Calculated properties

- Ca(O2)Br in C2/m: r²SCAN m_h* (∥ c) 0.79 m_e, b-axis hole effective mass 37 m_e
- Pd8AgAs2 in Cm: r²SCAN unscreened plasma frequency 3.35 eV, Fermi velocity v_F (rms) 3.92 ×10⁵ m/s, electrical resistivity times electron MFP 18.3 ×10⁻¹⁶ Ω m², smallest intraband plasma frequency 2.88 eV, largest principal plasma frequency 4.03 eV, ρλ product along the best axis 13.6 ×10⁻¹⁶ Ω m²
- CuCr4TiSe8 in F-43m: HSE06 calculated minimum direct energy gap 1.01 eV
- SrMn3(CO3)4 in R32: r²SCAN+U in-plane (ab) hole effective mass 7.5 m_e, m_h* (∥ c) 6.4 m_e
- AuSc4Se2S in P2/m: r²SCAN real part of the relative permittivity at 633 nm -0.18, ε_2 at 633 nm 12
- LiMg2In3 in Cmmm: r²SCAN unscreened plasma frequency 7.81 eV, Fermi velocity v_F (rms) 12.5 ×10⁵ m/s, electrical resistivity times electron MFP 10.7 ×10⁻¹⁶ Ω m², smallest intraband plasma frequency 7.25 eV, largest principal plasma frequency 8.35 eV, ρλ product along the best axis 9.62 ×10⁻¹⁶ Ω m²
- LaYGa2 in Amm2: r²SCAN small-sphere absorption in water over the 400–700 nm range 16 μm²/μm³, small-sphere absorption in water over the 700–1350 nm range 5.8 μm²/μm³
- ZrTi4S8 in R-3m: r²SCAN (remark: metallic, and in good metals electrons carry most of the heat) bulk modulus divided by modulus of rigidity 1.45, speed of longitudinal sound waves 6.32 km/s, v_t 3.79 km/s, average sound velocity 4.19 km/s, Debye temperature 469 K, κ_min 1.1 W/m-K
- rhombohedral K2LiAlF6 in R-3m: r²SCAN atomic volume 12.4 Å3/atom; vs experiment: volume 12.56 Å³/atom (diffraction)
- Tl2F5 in C2/c: r²SCAN principal EFG component V_zz at the Tl site 9.05 ×10²¹ V/m², EFG asymmetry parameter η at the Tl site 0.51
- Ag3SnBr2F6 in C2/m: r²SCAN total spin moment M_spin with spin–orbit coupling (SOC) 0.80 μB per formula unit
- AgMn3(H2AsO4)(AsO4)2 in C2/c: r²SCAN+U average Bader volume of Ag 19.2 Å3, average Bader volume of Mn 10.2 Å3, average Bader volume of H 1.3 Å3, average Bader volume of As 7.6 Å3, average Bader volume of O 14.5 Å3